Formula  Space group  System  Functional  Remark  Result  experiment
C8H6Te2  P2_1/c, #14  pressure: 0.5 GPa  HSE06+D3  -  lattice parameter a 9.598 Å; cell length b 5.856 Å; unit-cell parameter c 8.123 Å; density 2.783 g/cm3; mean NN distance 1.239 Å; smallest first-neighbour distance of hydrogen 1.080 Å  -
RbY2TlSe4  P-6m2  +2% biaxial strain in the (11-20) plane, other dimensions held  r²SCANh  -  theoretical direct band gap 3.625 eV  -
NiSi  Pmmn, #59  -  vdW-DF-cx  doubtful: it includes the strain energy of another functional's geometry  enthalpy of formation -0.50 eV/atom  NiSi (Pnma): formation enthalpy -20.5 kcal/mol (298 K, listed as formation energy)
Hf2MnPt9  P4/mmm  spins alternating (001) planes  DFT (PBEsol)  -  magnetic moment per atom 0.00 μ_B/atom  -
CGe3Si2Zr2  Cmm2, #35  -  hybrid DFT (HSE06)  doubtful: it includes the strain energy of another functional's geometry  enthalpy of formation 0.15 eV/atom  -
O2Se  P2_1, #4  -  r²SCAN+D3(BJ)  -  enthalpy of formation -0.72 eV/atom  O2Se (P42/mbc): formation enthalpy -225.1 kJ/mol (298 K)
O3SrTi  Amm2, #38  -  DFT (r2SCAN)  doubtful  orientationally averaged effective hole mass (harmonic average) 1.153 m_0  -
ClEu2H3  P-3m1, #164  ε_biax = +0.8% in the (0001) plane  LDA+U  -  magnetic moment per atom 2.33 μ_B/atom  -
Ti4MoIr3  I4/mmm  -  hybrid DFT (HSE06)  -  lowest zone-centre optic mode frequency (negative when imaginary) 107.4 cm⁻¹  -
beta-cristobalite O2Si  I-42d, #122  -  revPBE0  -  theoretical E_g 8.45 eV  O2Si (phase not stated): band gap 9.0 eV (indirect)
TaTi2  Fd-3m, #227  -  PET-OMat-S (machine-learned potential)  -  enthalpy of formation 0.19 eV/atom  -
CuIrCoSn  F-43m  -  DFT (PBEsol)  -  electronic DOS in a window of about ±0.2 eV centered on the Fermi energy 0.606 states/eV per atom; Fermi-surface average of v_F 3.659 10⁵ m/s  -
Al5Hf3  Pmmm, #47  -  SevenNet-l3i5 (machine-learned potential)  -  V/N 18.1 Å^3/atom  -
InPTeZn  R3m, #160  -  N12  -  enthalpy of formation -0.28 eV/atom  -
Fe5Hf  F-43m, #216  -  LDA+SOC  -  electronic DOS in a window of about ±0.2 eV centered on the Fermi energy 1.217 states/eV per atom; largest single-site spin moment (m_max) 2.650 Bohr magnetons; largest absolute orbital contribution to an atom's magnetic moment 0.094 Bohr magnetons  -
CaN6  Fddd, #70  ε_biax = -3.6% in the (100) plane  DFT (PBEsol)  -  electron effective mass 0.79 m_0  -
Al2Te3  I4_1md, #109  -  DFT (PBEsol)  -  orientationally averaged effective hole mass (harmonic average) 0.372 m_0; median energy of optical transitions 4.432 eV  -
CaCsIO6Sr  R3, #146  -  SevenNet-l3i5 (machine-learned potential)  -  V/N 17.6 Å^3/atom  -
Ag2S5Sb2Se  Cm, #8  pressure: 6 GPa  hybrid DFT (HSE06)  -  theoretical E_g 0.00 eV  -
La2NbO8Ta  P-1, #2  -  DFT (r2SCAN)  -  enthalpy of formation -3.52 eV/atom  -
RuTaW6  P4/mmm, #123  -  PET-OMat-S (machine-learned potential)  -  V/N 16.1 Å^3/atom  -
AlMn3  P6_3/mmc, #194  -  PBEsol+DMFT  not the ground state  largest local d moment surviving at long times in the paramagnet 1.418 Bohr magnetons; highest instantaneous on-site magnetic moment of the d electrons 2.384 Bohr magnetons; m*/m_band 3.206  -
AlEu2Zn7  P-4m2, #115  +2% strain applied along the [110] axis  MACE-MPA-0 (machine-learned potential)  -  V/N 20.2 Å^3/atom  -
ThSnS3  P21/m  -  DFT (r2SCAN)  -  bulk modulus B 42 GPa  -
LiPd2Pt  P4/mmm, #123  -  DFT (PBEsol)  without LO-TO splitting  maximum zone-center phonon frequency (no LO-TO splitting) 374 cm⁻¹  -
CdSr2PtO5  Immm  -  DFT (r2SCAN)  -  V/N 14.6 Å^3/atom  -
Hf4MgN2Se  P-6m2, #187  -  SevenNet-0 (machine-learned potential)  -  lowest zone-centre optic mode frequency (negative when imaginary) 34.73 cm⁻¹  -
Br6MgSbTl  P312, #149  -  SCAN+rVV10  -  V/N 33.8 Å^3/atom  -
AsPPo3  P2/c, #13  ε_biax = +1.5% in the (100) plane  r²SCAN+D3(BJ)  -  V/N 30.0 Å^3/atom  -
Mg2S3Te2Zn3  R3m, #160  -  B3LYP  -  theoretical direct band gap 1.857 eV  -
CaLa2O6Zr  R-3, #148  -  MACE-MPA-0 (machine-learned potential)  without LO-TO splitting  maximum zone-center phonon frequency (no LO-TO splitting) 630 cm⁻¹  -
O8U3  P-31m, #162  -  hybrid DFT (HSE06)  doubtful  theoretical E_g 0.00 eV  O8U3 (Amm2): band gap 1.89 eV (film, UV-vis spectroscopy)